Q: What does SevenNet-0 (machine-learned potential) give for GaNbO4 (Pnc2)?
A: The cell volume per atom is 11.1 Å3/atom.
As measured, GaNbO4 (C2) has a volume of 12.59 Å³/atom (diffraction).